BaMn3(P2O7)2 (P21/c): calculated and measured properties

Volume: calculated: r2SCAN+U 12.74 Å³/atom | lab: 12.66 Å³/atom (293 K, diffraction)